Calculated properties

formula, symmetry, system, theory, remark, result, lab value
B2 CoAl, Pm-3m, at 6 GPa, PW91, -, volume 11 Å³ per atom, -
SnCoBaTe₄, No. 82, -, GGA-PBE, -, density 5.417 g/cm³; mean distance to the nearest neighbour 2.780 Å; lattice constant a 8.789 Å; lattice constant c 6.550 Å; mean distance from the Te site to its 2 nearest neighbours 2.712 Å, -
MoSe2, -, "sheet, -2% biaxial strain in its plane", MACE-MPA-0+D3(BJ) (machine-learned potential), without LO-TO splitting, highest zone-center phonon 342 cm⁻¹, -
D022 Pd₃Nb, -, -, GGA-PBEsol, -, "resistivity times mean free path, ρλ (in the basal plane) 11.54 10⁻¹⁶ Ω m²; resistivity times mean free path, ρλ (along c) 17.96 10⁻¹⁶ Ω m²", -
Ga₄Ni₄Sr₃, No. 217, -, GGA-PBE, -, volume 20 Å³ per atom, -
In3AlSb3As, Pmmm, -, LDA, -, volume 25 Å³ per atom, -
SnSi₅C₃Ge₃, No. 156, -, PET-MAD-S 1.6 (machine-learned potential), -, bulk modulus 110 GPa, -
ScNbO4, P-4m2, at 12 GPa, GW (G0W0 from PBE), -, calculated smallest direct gap 3.337 eV, "ScNbO4 (monoclinic wolframite-type, P2/c) at ambient pressure: band gap 4.8 eV (powder, UV-vis diffuse reflectance)"